DFT results

compound, symmetry, case, method, remark, result, observed
LuTa2Ge2, I4/mmm, -, MACE-MPA-0 (machine-learned potential), without LO-TO splitting, top zone-centre optical mode 257 1/cm, -
BaAg2VS4, I222, -, HSE06 hybrid DFT, -, formation energy per atom -1.06 eV per atom, -
ordered Ge0.75Si0.25, P3m1, +2% biaxial (0001) strain at constant perpendicular cell length, AM05, -, E(ε) − E(0) 9.956 meV atom⁻¹; half-trace of the in-plane stress tensor (compression negative) 3.401 GPa, -
cubic antiperovskite Ca3GeO, -, -, PET-OMat-S (machine-learned potential), -, lowest optical phonon frequency at Γ (imaginary shown as negative) 104.4 1/cm, -
C54-TiSi2, -, under biaxial strain of -3.6% in the (001) plane, r2SCAN meta-GGA, -, volume per atom 13.1 Å³ per atom, unstrained TiSi2 (Fddd): volume 14.14 Å³/atom (diffraction)
Sr2Cu3O5, Cmmm, -, PBEsol+DMFT, -, largest paramagnetic-state d-shell local moment at long times 0.347 μ_B; maximum short-time (τ = 0) d-shell moment 0.907 μ_B; ratio of the quasiparticle effective mass to the band mass 3.179, -
ordered Mg0.25Cd0.75S0.25Se0.75, R3m, under biaxial strain of +1% in the (0001) plane, r2SCAN meta-GGA, -, E(ε) − E(0) 1.525 meV atom⁻¹; half-trace of the in-plane stress tensor (compression negative) 0.886 GPa, -
ordered BaZr0.5Ti0.5N2, I-4, -, r2SCAN meta-GGA, -, crystal density 5.357 g/cm³; average nearest-neighbour interatomic distance 2.158 Å; a 5.898 Å; lattice parameter c 8.372 Å; average Ti-site bond length (4 nearest neighbors) 1.933 Å, -
MgBiSe2Br, C2/m, -, PET-OMat-S (machine-learned potential), -, incompressibility 25 GPa, -
LiSr2NTe, P4/mmm, -, SevenNet-l3i5 (machine-learned potential), -, lowest optical phonon frequency at Γ (imaginary shown as negative) 72.27 1/cm, -
ordered Cs0.5K0.5HI2, I422, under an applied pressure of 1 GPa, HSE06 hybrid DFT, -, calculated direct band gap 4.792 eV, -
Mn2CoIn, F-43m, -, PET-OMat-S (machine-learned potential), not the ground state, formation energy per atom 0.15 eV per atom, -
AlAsO4, Cmcm, -, evGW@r²SCAN, -, calculated direct band gap 7.001 eV, -
Rh2PtNiAl4, R-3m, +1.5% shear strain between [1-100] and [0001], PBEsol+DMFT, -, largest paramagnetic-state d-shell local moment at long times 0.124 μ_B; maximum short-time (τ = 0) d-shell moment 1.100 μ_B; ratio of the quasiparticle effective mass to the band mass 1.160, -
LiHg2BSe4, I-4, under biaxial strain of +1.5% in the (001) plane, PBE0, -, calculated band gap 2.15 eV, -
PbZrO3, P21/m, -, DFT (PBEsol), -, volume per atom 13.7 Å³ per atom, "PbZrO3 (Pbam): volume 14.25 Å³/atom (300 K, diffraction)"